1. Sc2BiSbTe6 [Pm]: HSE06+D3 lattice parameter along the a axis 7.297 Å, b-axis lattice constant 4.214 Å, cell parameter along the c axis 10.49 Å, ρ_calc 6.280 g/cm^3, mean nearest-neighbor separation 2.919 Å, conventional-cell β 103.4 °
2. NiCN2 [Cmcm], As substituting for N, 1 in 16: HSE06 calculated E_gap (HOMO-LUMO) 1.757 eV, cell spin magnetic moment 0.000 μB, largest atomic spin magnetic moment 1.633 μB
3. MgHgS2 [Pmc2_1], (010) slab, 7.0 Å thick film: HSEsol calculated minimum vertical band gap 2.622 eV
4. LaPdNiSb2 [P4/nmm]: r2SCAN volume 21.4 Å3/atom
5. Y8GeP3S4 [R-3m], neutral P vacancy, 32-atom cell: PBEsol (remark: doubtful) DOS within ~0.4 eV of E_F 0.322 states/eV per atom
6. MgLa2Zn3Al4 [P-4m2], neutral magnesium antisite on the lanthanum site (Mg_{La}), 30 atoms per supercell: r2SCAN average outward displacement of the defect's nearest neighbors -0.011 Å, greatest distance moved by any host atom 0.067 Å
7. SnZnSeTe, neutral zinc vacancy (V_{Zn}) in a sheet, 36 atoms per supercell: HISS (remark: doubtful) E_vac − E_CBM 6.19 eV
8. SrCa3Zr4O12 [P-42m]: TPSS (remark: doubtful: it includes the strain energy of another functional's geometry) E_mix (ref. SrZrO3 and CaZrO3, both I4/mcm) 1.913 meV per atom
9. Zr2CoNiBi2 [P-4m2]: HISS (remark: doubtful) E_mix (ref. ZrNiBi and ZrCoBi, both F-43m) -4.384 meV per atom
10. Ga6P4AsSb [Pm]: HSE06 calculated largest gap near E_F 1.147 eV, calculated E_gap (HOMO-LUMO) 1.147 eV
11. TiSnPt2Se8, vanadium at the platinum position (site 1 of 2) in a sheet, sublattice concentration 1/6: PBEsol cell spin magnetic moment 0.999 μB, largest atomic spin magnetic moment 0.948 μB
12. PdAg3 [P6_3/mmc], zinc at the silver position (Zn_{Ag}), sublattice concentration 1/18: HSE06 substitution energy E_sub -0.68 eV
13. layered LiMoO2 [R-3m], (10-10) surface, 5.6 Å film: r2SCAN E_surf 1.80 J/m2
14. CsK2Au2 [Cmc2_1], (100) slab, 5.1 Å thick film: PBEsol E_surf 0.16 J/m2
15. TaSi2 [P3_212], indium at the silicon position (In_{Si}), sublattice concentration 1/18: r2SCAN lattice parameter along the a axis 4.818 Å, cell parameter along the c axis 6.615 Å, average nearest-neighbor distance at the 14-coordinate dopant site 2.912 Å, volumetric strain based on volume per atom 2.457 %
16. Y5CuTe4 [I4/m]: PBEsol DOS within ~0.4 eV of E_F 0.564 states/eV per atom
17. BaCu8P4 [P-1]: HSE06 DOS within ~0.4 eV of E_F 0.231 states/eV per atom
18. NbTi5O12 [C2/m], neutral oxygen vacancy (V_{O}) (site 1 of 5), supercell size: 36 atoms, reference: pure elements: MACE-MPA-0 (machine-learned potential) formation energy E_f 5.18 eV
19. CsMnF4 [P4/n], Ni substituting for Mn, 1 in 4: HISS calculated largest gap near E_F 3.579 eV, calculated E_gap (HOMO-LUMO) 3.579 eV, cell spin magnetic moment 13 μB, largest atomic spin magnetic moment 3.451 μB
20. CrMnRh4Al2 [P4/mmm]: r2SCAN DOS within ~0.4 eV of E_F 0.420 states/eV per atom, degree of spin polarisation around E_F 70.61 %, largest atomic spin magnetic moment 3.940 μB
21. In2Ga2S3Se3 [C2], (100) slab, 14.3 Å thick film: HSE06 E_vac − E_VBM 6.30 eV
22. Fr2AsCl5 [I4mm], bromine at the chlorine position (Br_{Cl}) (site 2 of 2), sublattice concentration 1/20: r2SCAN+rVV10 (remark: doubtful: it includes the strain energy of another functional's geometry) substitution energy E_sub 0.28 eV
23. InAlSe3, isolated sheet: PBEsol calculated largest gap near E_F 1.021 eV, calculated E_gap (HOMO-LUMO) 1.021 eV
24. U2Pt2Sn [P4/mbm]: HSEsol calculated E_g 0.00 eV [experimental value: U2Pt2Sn (P42/mnm): band gap = 0 eV (a metal, no gap)]
25. Ba2Ag2CoO2Se2 [I4/mmm], (100) slab, 4.0 Å thick film: r2SCAN E_surf 0.76 J/m2
26. MgTl2SiSe4 [I-42m], As substituting for Se, 1 in 16: PBEsol substitution energy E_sub 1.87 eV
27. AlSBr [C2/m], neutral sulfur antisite on the bromine site (S_{Br}), 36 atoms per supercell: DD-RSH-CAM calculated largest gap near E_F 3.497 eV, calculated E_gap (HOMO-LUMO) 1.312 eV, cell spin magnetic moment 1 μB, largest atomic spin magnetic moment 0.567 μB
28. TiAu4 [I4/m], (100) slab, 12.9 Å thick film: PBEsol E_surf 1.89 J/m2
29. Cs2AgAuCl6 [I4/mmm], (100) surface, 10.8 Å film: LDA E_vac − E_VBM 6.41 eV
30. Co3IrAl2Ga2 [Pmmm]: r2SCAN mean Ga–neighbor distance (8 nearest neighbors) 2.506 Å
31. BaPt4Si4 [I4/m]: PBEsol DOS within ~0.2 eV of E_F 0.286 states/eV per atom, arithmetic mean of the Voigt and Reuss shear moduli 50.69 GPa, Young's modulus E in the Hill approximation 135.4 GPa, second-order elastic constant C11 189.5 GPa, second-order elastic constant C12 110.8 GPa, second-order elastic constant C13 86.08 GPa
32. CdI2-type NiO2, copper at the nickel position (Cu_{Ni}), sublattice concentration 1/9: HSE06+D3(BJ) (remark: doubtful) calculated largest gap near E_F 1.092 eV